DFT results

| Formula | Symmetry | Method | Calculated smallest direct gap [eV] | experiment |
|---|---|---|---|---|
| hexagonal BiTeCl | #186 | LDA | 1.095 | band gap = 0.77 eV (an absorption edge that doping may raise slightly, at 5 K, by infrared transmission, on thin flakes) |